Simulation summary

With RPBE, we obtain for B2 NiMn [Pm-3m] a total magnetic moment per atom of 2.19 μ_B/atom.

With DFT (PBEsol), we obtain for Ba1 O9 Sr2 Ti3 [No. 164] (+2.25% biaxial strain in (0001), no Poisson relaxation) (remark: doubtful: the result may have an error that comes from the set-up or the analysis) a hole effective mass (harmonic mean over directions) of 1.215 m₀.

With HSE06@PBE, we obtain for rhombohedral lithium metaniobate [No. 161] (-1.5% biaxial strain in (10-10), no Poisson relaxation) a calculated minimum vertical band gap of 5.524 eV. In the lab, unstrained LiNbO3 (R3c) shows a smallest direct gap of 4.3 eV (single crystal, 298 K, direct transition).

With DFT (PBE), we obtain for C2 Si1 Ti1 [No. 8] (using the HfSiC2 cell parameters) a hole effective mass (harmonic mean over directions) of 1.636 m₀.

Calculations on Cd4 S4 Se1 Zn1 [No. 8] (under uniaxial strain of +2.4% in the [010] direction) with SevenNet-l3i5 (machine-learned potential) yield an energy difference ΔE with respect to the unstrained lattice of 2.067 meV atom⁻¹ and a uniaxial stress (tension positive) of 1.087 GPa.

With DFT (PBEsol), we obtain for Cd1 K1 Sb1 [No. 129] (uniaxial strain ∥ [110]: +1.5%, transverse dimensions constant) (remark: without LO-TO splitting) a highest optical phonon frequency at Γ of 141 cm⁻¹.

Calculations on Cu2S [P43212] (+1% uniaxial strain along [110]) with r2SCAN meta-GGA (remark: without LO-TO splitting) yield a highest optical phonon frequency at Γ of 323 cm⁻¹.

With PBE+D3(BJ), we obtain for ordered Zr0.5Ti0.5S2 [No. 164] (-2.4% biaxial strain parallel to (0001)) a lattice parameter a of 3.425 Å, a c lattice constant of 11.31 Å, a theoretical density of 3.865 g cm⁻³, an average distance from each atom to its closest neighbor of 2.470 Å, a shortest S nearest-neighbour distance of 2.424 Å and a longest S bond length in the first coordination shell of 2.517 Å.

Calculations on ordered W0.5Mo0.5S2 [No. 187] (+1.5% biaxial strain parallel to (0001)) with PET-OMat-S+D3(BJ) (machine-learned potential) yield a softest optical mode frequency at q = 0 (negative if unstable) of 25.60 cm⁻¹.

Calculations on Mg3CdZn2O6 [P3m1] (+2% biaxial strain in the (0001) plane) with DFT (PBE) yield a calculated VBM–CBM gap of 0.88 eV.

Calculations on a sheet of Ge4SSeTe2 (+3% biaxial strain in its plane) with HSE06@PBE yield an EA of 3.68 eV.

With r2SCAN meta-GGA, we obtain for Ba1 Mn1 O3 Rb1 [No. 64] a largest atomic spin magnetic moment of 3.630 μ_B.

With r2SCAN meta-GGA, we obtain for GaAl4As5 [Cm] (-1% uniaxial strain along [001]) a calculated minimum vertical band gap of 2.175 eV.

With SevenNet-0 (machine-learned potential), we obtain for Al4 Ge4 Lu1 Sr1 [No. 10] a volume per atom of 22.0 Å³ per atom.

With HSE06@PBE, we obtain for wurtzite zinc telluride a calculated minimum vertical band gap of 2.243 eV. Experimentally, ZnTe (P63mc) has a band gap of 2.3 eV (nanostructure, micro-photoluminescence of single nanowires at room temperature).

With DFT (PBE), we obtain for Nb1 Si4 V2 Zr1 [No. 25] a DOS near EF (about ±0.2 eV) of 0.695 states/eV per atom.